In2Sc3N5 in I4/mmm, no. 139, +1.5% (110) biaxial strain, out-of-plane dimension fixed
functional: MACE-MPA-0 (machine-learned potential)
E(ε) − E(0): 6.330 meV/atom
average in-plane stress (tensile positive): 5.336 GPa

VHf2S6 in C2/m, no. 12, +1.2% biaxial strain parallel to (010)
functional: PBE+D3(BJ)
electronic DOS in a window of about ±0.2 eV centered on the Fermi energy: 0.459 states/eV per atom
spin polarisation of the electronic states near the Fermi level: 94.75 %
largest atomic spin magnetic moment: 1.002 μB
E(ε) − E(0): 1.505 meV/atom
average in-plane stress (tensile positive): 1.133 GPa

GaInSTe in Pmn21, no. 31
functional: revPBE+D3(BJ)
CBM effective mass: 0.25 m₀

FeSi in Fm-3m, no. 225
functional: revPBE
remark: not the ground state
electronic DOS in a window of about ±0.2 eV centered on the Fermi energy: 1.382 states/eV per atom
average Fermi velocity: 2.578 10⁵ m/s
spin polarisation of the electronic states near the Fermi level: -63.07 %
largest atomic spin magnetic moment: 1.228 μB

cubic SnK2Cl6, +2.25% biaxial strain parallel to (001)
functional: hybrid DFT (HSE06)
computed bandgap energy: 3.76 eV

NbGaO4 in P21/c, no. 14
functional: DFT-PBEsol
cell volume per atom: 9.9 Å^3/atom
experiment: NbGaO4 (C2): volume = 12.59 Å³/atom (diffraction)

BiSbTe3 in R3m, no. 160
functional: PET-MAD-S 1.6+D3(BJ) (machine-learned potential)
cell volume per atom: 33.9 Å^3/atom

Mn2STe in P3m1, no. 156, cell parameters taken from Cd2STe
functional: DFT-PBEsol
magnetic moment: 2.48 μB/atom

GaAlP2 in P3m1, at 10 GPa
functional: DFT (LDA)
lattice parameter a: 3.694 Å
c: 6.103 Å
density: 3.652 g/cm³
avg. NN distance rNN: 2.269 Å
minimum first-shell coordination distance d_min of Al: 2.269 Å
maximum first-shell Al–neighbour separation r_max: 2.285 Å

Al4PAs3 in R3m, no. 160
functional: DFT (LDA)
remark: doubtful: it includes the strain energy of another functional's geometry
ΔHf: -0.50 eV/atom

Ta6CN2 in P312, no. 149, +0.8% biaxial strain parallel to (10-10)
functional: BLYP
cell volume per atom: 14.2 Å^3/atom

ZnInOsTa in P4mm, no. 99, external pressure of 8 GPa
functional: revTPSS
electronic DOS in a window of about ±0.2 eV centered on the Fermi energy: 0.635 states/eV per atom
average Fermi velocity: 4.386 10⁵ m/s